Simulation summary

Pd4Co3Fe8Mn in P4mm, No. 99 by HSE12s (remark: doubtful: it relaxed to a cell whose proportions differ from the given one's by over 8%) => atomic volume 14.1 Å³/atom
In2Ga2B4AsP7 in P1, P1 order with 17% unlike pairs by r2SCAN => atomic volume 16.9 Å³/atom
ZrPo in P63/mmc, No. 194, uniaxial strain ε = +0.5% along [1-100] by r²SCAN+SOC => atomic volume 26.2 Å³/atom; vs experiment: unstrained ZrPo (P63/mmc): volume 24.30 Å³/atom (diffraction)
GaZnScO4 in R3m, No. 160, +2.4% biaxial strain parallel to (0001) by PET-OMAD-S+D3(BJ) (machine-learned potential) => atomic volume 11.3 Å³/atom
half-Heusler PdTiGe by OFR2 => atomic volume 17.0 Å³/atom; vs experiment: PdTiGe (P-62m): volume 15.52 Å³/atom (293 K, diffraction)
Ni5Co7 in Pmm2, No. 25, uniaxial strain ε = +3% along [001] by PBEsol => atomic volume 10.5 Å³/atom
Bi3Mg4SbO14 in C2/m, No. 12 by PBEsol => atomic volume 12.3 Å³/atom
Pd2CoLa3Mg3 in P-62m, No. 189 by N12 => atomic volume 22.9 Å³/atom
ZnBe3S3Te in Pm, No. 6 by MACE-MPA-0 (machine-learned potential) => atomic volume 18.0 Å³/atom
Tl4Ga3InSe8 in P3m1, No. 156 by r²SCAN+D3(BJ) => atomic volume 28.1 Å³/atom
AlGaFe in I4mm, No. 107, at 4 gigapascals by PBEsol => atomic volume 12.2 Å³/atom
RuYSr2O6 in C2/m, No. 12 by WC => atomic volume 13.5 Å³/atom
SnNiPt3Cu3 in Amm2, No. 38 by SevenNet-l3i5 (machine-learned potential) => atomic volume 14.5 Å³/atom
ZnS in P63mc, No. 186, +3% biaxial strain parallel to (0001) by Stillinger-Weber (force field) => atomic volume 20.3 Å³/atom; vs experiment: unstrained ZnS (10-layer polytype, P63mc): volume 19.76 Å³/atom (diffraction)
NiGeO3 in R-3, No. 148 by r2SCAN => atomic volume 9.6 Å³/atom
AuSi4Sb2 in C2/m, No. 12, -2% biaxial strain parallel to (001) by r2SCAN => atomic volume 21.1 Å³/atom